GGA-PBE predicts that rock-salt CaSe (001) (11.9 Å film) has an E<sub>vac</sub> − E<sub>CBM</sub> of 2.6 eV. As measured, CaSe (Fm-3m) has an electron affinity of 2.32 eV (temperature dependence of conductivity and thermionic emission).
rev-vdW-DF2 predicts that Pt<sub>Te</sub><sup>×</sup> (next to 3 Pd) in PtPdTe<sub>2</sub> in No. 160 (28-atom cell) has an average DOS within approximately ±0.4 eV of the Fermi level of 0.513 states/eV per atom.
GGA-PBEsol gives C<sub>i</sub><sup>×</sup> in Nb<sub>6</sub>CN<sub>2</sub> in No. 164 (36-atom cell, from the pure elements) an energy of formation of -0.5 eV.
GGA-PBEsol gives InGaNAs in P3m1 an average DOS within approximately ±0.4 eV of the Fermi level of 0.309 states/eV per atom.
GGA-PBEsol gives V<sub>Ge</sub><sup>×</sup> in Ge<sub>3</sub>Si<sub>3</sub>N<sub>8</sub> in No. 174 (28-atom cell, from the pure elements) an energy of formation of 9.5 eV.
SevenNet-0 (machine-learned potential) predicts that Cu<sub>6</sub>Br<sub>2</sub>FI<sub>3</sub> in No. 157 has a mean atomic volume of 24 Å³/atom.
r²SCAN gives a (001) thin film of AgBaO<sub>2</sub> (about 9 Å thick (on the ordered crystal's own axes)) an ionization energy of 4.3 eV.
MACE-MPA-0 (machine-learned potential) predicts that Pt<sub>6</sub>Si<sub>3</sub>Ge in No. 12 has a polycrystalline shear wave velocity of 2.038 km/s and a Debye temperature from elastic wave velocities of 273.6 K.